Computed values

Within DFT (r2SCAN), the (2-10) surface plane of In$_{8}$CdBi$_{8}$Sr$_{7}$Ba$_{8}$O$_{48}$ in P1 is found to have a surface energy of 1.14 J/m².

Within DFT (r2SCAN), Ir$_{4}$Ta$_{11}$ in P4$_{2}$/mnm is found to have a bulk modulus of 259 GPa.

The (010) surface plane of Nb$_{2}$SrO$_{4}$ in Pbcm was studied in band alignment in G0W0 (on r²SCAN's bands), where its ionisation energy by G0W0 equals 2.79 eV and its electron affinity by G0W0 at the most stable face equals 0.90 eV.

The point defect Ni$_{\mathrm{i}}$ in tricalcium disilicate in P2$_{1}$/c was studied in r²SCAN, against HSE06's band edges, where its defect's donor level, below the conduction-band bottom equals 2.04 eV and its defect's deepest level, from the nearer band edge equals 2.04 eV.

Y$_{3}$AsTe$_{2}$ in I4/mmm was studied in r²SCAN+rVV10, where its shear modulus equals 40 GPa and its Young's modulus equals 100 GPa.

Within DFT (r2SCAN), GaAuMg$_{2}$ in P2$_{1}$/m is found to have a net magnetic moment of 0.00 μB per atom.

Within a search for surface states (r²SCAN), SnAg$_{2}$BaS$_{4}$ in I222 (remark: may differ on a face or cut of like energy) is found to have a computed reach of empty surface states into the gap of 0.00 eV, a computed reach of filled surface states into the gap of 0.00 eV and a computed part of the gap that surface states fill of 0.00 eV.

calcium tungstate in I4$_{1}$/a was studied in an estimate of Ce³⁺'s light (PBEsol ΔSCF and a learned potential's force constants), where its estimated Stokes shift of Ce³⁺ equals 0.42 eV and its estimated width of each of Ce³⁺'s two emission bands at 300 K equals 289 meV.

The (20-21) surface plane of CaAl2Si2-type Mg$_{2}$BaAs$_{2}$ was studied in DFT (r2SCAN), where its surface energy equals 0.64 J/m².

Within DFT (r2SCAN), the neutral point defect Va$_{\mathrm{Pb}}$ in ordered PbZr$_{0.5}$Ti$_{0.5}$O$_{3}$ in I4mm is found to have a change of the net moment by a vacancy of 0.00 μB.

The point defect Mg$_{\mathrm{i}}$ in Al$_{6}$Sr$_{2}$O$_{11}$ in Pnnm was studied in r²SCAN, against HSE06's band edges, where its defect's donor level, below the conduction-band bottom equals 0.57 eV and its defect's deepest level, from the nearer band edge equals 0.90 eV.

Within RPBE, the (10-11) surface of ScMn6Ge6 in P6/mmm is found to have a surface energy of 1.37 J/m².

The (010) surface plane of calcium tantalum oxynitride in Pnma was studied in DFT (r2SCAN), where its surface energy equals 1.15 J/m².

Within DFT (r2SCAN), Zr$_{4}$SiN$_{2}$ in Cmcm is found to have a density of 6.50 g/cm³, an energy above competing phases of 67 meV/atom, a cohesive energy of 6.71 eV/atom and a states at Fermi level of 0.42 per eV per atom.

The neutral point defect Va$_{\mathrm{Ba}}$ in Zn$_{2}$Pt$_{2}$Ba$_{3}$As$_{4}$ in C2/m (barium-rich environment) was studied in DFT (r2SCAN), where its formation energy equals 3.22 eV.

Bi$_{3}$RbO$_{4}$I$_{2}$ in Amm2 was studied in DFT (r2SCAN), where its net magnetic moment equals 0.00 μB per atom.